MACE-MPA-0 (machine-learned potential) predicts that a neutral indium-on-platinum antisite in LaPt4In (F-43m, No. 216) (24-atom cell, chemical potentials of the pure elements) has a defect formation enthalpy ΔHf of 0.4 eV.
MACE-MPA-0 (machine-learned potential) gives Ga2AlP3 (I-4m2, No. 119) a mean atomic volume of 21 Å³/atom.
DFT-r2SCAN predicts that a thin film exposing the (0001) face of TaMo4 (roughly 14 Å in thickness, a {111} face of the cubic parent, outermost molybdenum substituted with tungsten) has a work function φ of 4.1 eV.
DFT-PBE gives the neutral tin vacancy (site 1 of 2) in PbSn3O8 (Cmmm, No. 65) (supercell size: 24 atoms) a net spin magnetisation per cell of 4 μ_B and a maximum site-projected spin moment of 0.545 μ_B.
DFT-PBE gives YScN2 (P4/mmm, No. 123) a G_Hill of 132.1 GPa, a modulus of elasticity (Hill average) of 316.1 GPa, a c11 of 350.7 GPa, a c12 of 78.20 GPa, a c13 of 89.92 GPa and a c33 of 344.9 GPa.
r2SCAN+D3(BJ) predicts that silicon-site indium in orthorhombic SiS2 (Ibam, No. 72) (substituted fraction x = 1/16) has a net spin magnetisation per cell of 0.962 μ_B and a maximum site-projected spin moment of 0.058 μ_B.
optB88-vdW predicts that PtPdSi2 (Pmn21, No. 31) has a D(E) averaged from about 0.4 eV below to about 0.4 eV above EF of 0.262 states/eV per atom.
DFT-PBEsol predicts that a 2D form of W2MoTe4Se2 has an E_form of -0.3 eV atom⁻¹.
As measured, Ba2SnO4 (I4/mmm) has a volume of 16.17 Å³/atom (diffraction). DFT-PBE predicts that Ruddlesden-Popper Ba2SnO4 (I4/mmm, No. 139) has a mean atomic volume of 17 Å³/atom.
DFT-PBE predicts that GaAl2AsSb2 (P3m1, No. 156) has a unit-cell edge length a of 4.288 Å, a unit-cell edge length c of 10.49 Å, a calculated density of 4.393 g/cm^3, an average nearest-neighbor distance ⟨dNN⟩ of 2.587 Å and a separation of the closest pair of atoms of 2.494 Å.
DFT-PBEsol predicts that KNa3Ag8S6 (Cm, No. 8) has an E_form of -0.4 eV atom⁻¹.
DFT-PBE gives BaSrBi3Sb3 (P-4m2) a mean atomic volume of 32 Å³/atom.
RPBE predicts that PdSe2 (Pa-3) has a D(E) averaged from about 0.4 eV below to about 0.4 eV above EF of 0.556 states/eV per atom.
DFT-r2SCAN predicts that a 2D form of Zn2PBr (R3m, No. 160) (1 monolayer) (remark: doubtful) has an ionization potential of 4.5 eV.
DFT-PBE gives HfTiGe2O8 (Immm, No. 71) a direction-averaged hole mass mh (harmonic mean) of 1.802 m0, an ω_max(Γ) of the simulation cell of 790.8 cm-1 and an enthalpy of mixing ΔH_mix from the Cmmm end members TiGeO4 and HfGeO4 of 3.677 meV/atom.
GFN1-xTB (tight binding) gives the neutral silicon vacancy (next to 2 Ge and 2 Si) in Si3CGe2 (I-4m2, No. 119) (supercell size: 30 atoms) a D(E) averaged from about 0.4 eV below to about 0.4 eV above EF of 0.184 states/eV per atom.